DFT results

Calculations on In2GaAlS6 in P-6m2 with DFT-PBE yield a formation enthalpy of -0.60 eV per atom. With Tersoff (force field), we obtain for GeSi4 in R-3m ([11-20]–[1-100] shear strain: +3.6%) an E_strain of 4.846 meV atom⁻¹ and a τ of 2.096 GPa. Calculations on MgCu6Zn in P4/mmm ((110) in-plane biaxial strain of -0.8%) with PBEsol+D3(BJ) yield a density of states within about 0.2 eV of the Fermi energy of 0.287 states/eV per atom. Calculations on half-Heusler TaFeSb with DFT-PBE yield a softest optical mode frequency at q = 0 (negative if unstable) of 175.9 cm-1, a relative permittivity εr (electronic contribution, averaged over directions) of 21.43, a n∞ (orientational average) of 4.629 and an optical birefringence (extraordinary minus ordinary) of 0.000. Calculations on ZnSiSb2 in P4/mmm with PBE+SOC (remark: doubtful) yield a density of states within about 0.2 eV of the Fermi energy of 0.459 states/eV per atom. With DFT-PBE, we obtain for CrAsP3 in C2/c a V/N of 15.9 A^3/atom. With PBE+D3(BJ), we obtain for selenium (Se) in P3121 a V/N of 24.4 A^3/atom. Experiment gives it a volume of 27.26 Å³/atom (diffraction). With SCAN, we obtain for Ag2CuSn in P21/m ((010) in-plane biaxial strain of -1.5%) a density of states within about 0.2 eV of the Fermi energy of 0.244 states/eV per atom. Calculations on Li2AgF3 in P-3m1 with DFT-r2SCAN yield a calculated lowest direct band-gap energy E_dir of 2.783 eV. With DFT-PBE, we obtain for ZrTaNbSi6 in P2 a V/N of 15.3 A^3/atom. Calculations on CdHg2Zn3S6 in Cm with SevenNet-l3i5+D3(BJ) (machine-learned potential) yield a formation enthalpy of -0.60 eV per atom. Calculations on MnAuP in P-62m with DFT-PBE yield a total magnetic moment per atom of 1.34 μB per atom. Calculations on Bi8Te9 in R-3m ((0001) in-plane biaxial strain of +2.25%, no out-of-plane cell relaxation) with GFN1-xTB (tight binding) yield an E_strain of 12.48 meV atom⁻¹ and an average in-plane normal stress (+ tensile, − compressive) of 2.614 GPa. With PBEsol+D3, we obtain for aluminum nitride (AlN) in P63/mmc (uniaxial strain ε = +1.5% along [11-20]) a V/N of 8.5 A^3/atom. Experimentally, unstrained AlN (P63mc) has a volume of 10.43 Å³/atom (diffraction). With DFT-PBEsol, we obtain for Lu3ZrN4 in Pm-3m a V/N of 12.6 A^3/atom. Calculations on IrCu3 in Pmm2 with MACE-MPA-0 (machine-learned potential) yield a bulk modulus of 176 GPa.